DFT results

r2SCAN+rVV10 predicts that KLiTe [P4/nmm] has a V/N of 29.4 Å3/atom. When it is measured, the volume is 30.12 Å³/atom (diffraction). DFT (r2SCAN) gives a random solid solution of Y0.233Ba0.767Si [No. 63] a V/N of 29.0 Å3/atom.